When Sn3SiGe2 [Imm2] is calculated with r²SCAN, the V/N is 28.3 Å³/atom.
When SnSi5C6 [Pm] is calculated with GFN1-xTB (tight binding), the calculated lowest direct band-gap energy E_dir is 1.851 eV.
When ZrHg3 [Pm-3m] is calculated with vdW-DF-cx, the V/N is 21.0 Å³/atom. As measured, ZrHg3 (Pm-3m) has a volume of 20.79 Å³/atom (diffraction).
We ran LDA on LaTaO2S2 [R-3m] (remark: doubtful) and found that its electronic density of states near the Fermi level (within about 0.2 eV) is 0.055 states/eV per atom.
We ran PBEsol on Ag3Cu3Sn2 [Pm] and found that its a is 4.850 Å, its b-axis lattice constant is 4.489 Å, its unit cell dimension c is 5.906 Å, its theoretical density is 9.706 g/cm3, its avg. NN distance r_NN is 2.725 Å and its β (conventional cell) is 90.20 °.
We ran EAM (force field) on Co3NiCu [R3m] (+1.6% uniaxial strain along [0001], other dimensions held) and found that its strain energy is 2.491 meV per atom and its tension-positive uniaxial stress is 4.311 GPa.
When Sc2Ba2CuO6 [I4/mmm] is calculated with vdW-DF-C09, the V/N is 14.5 Å³/atom.
We ran PBEsol on PbGe5 [P21] (-1% biaxial strain in the (001) plane) and found that its a is 5.987 Å, its b-axis lattice constant is 6.014 Å, its unit cell dimension c is 7.447 Å, its theoretical density is 7.066 g/cm3, its avg. NN distance r_NN is 2.529 Å and its shortest Pb–neighbor distance in the first coordination shell is 2.782 Å.
When a sheet of GaTe (+1.2% biaxial strain in its plane) is calculated with PBE, the conduction band minimum below the vacuum level is 3.91 eV.
When α-SnSe [Pnma] (+1.5% uniaxial strain along [010]) is calculated with PBE0@PBE, the calculated lowest direct band-gap energy E_dir is 1.804 eV. Experiment gives unstrained SnSe (orthorhombic (GeS-type, Pnma)) a smallest direct gap of 1.07 eV (single crystal, 20 K, photoreflectance).
When BaCaTi2O6 [Fm-3m] (+1.2% biaxial strain in the (001) plane) is calculated with PET-OMat-S+D3(BJ) (machine-learned potential), the V/N is 12.4 Å³/atom.
We ran PBE on Cu2Al3 [R-3m] and found that its electronic density of states near the Fermi level (within about 0.2 eV) is 0.318 states/eV per atom.
We ran PBEsol on Na5Cl4Br [R-3m] and found that its CBM effective mass is 0.37 mₑ.
We ran PET-OMat-S (machine-learned potential) on monoclinic Cr3Se4 [C2/m] (-0.8% uniaxial strain along [010]) and found that its V/N is 20.0 Å³/atom.
We ran vdW-DF-cx on SnZnSSe [R3m] and found that its V/N is 27.9 Å³/atom.
When Ti2CN [C2/m] (C2/m order) is calculated with PET-OMat-S (machine-learned potential), the V/N is 9.9 Å³/atom.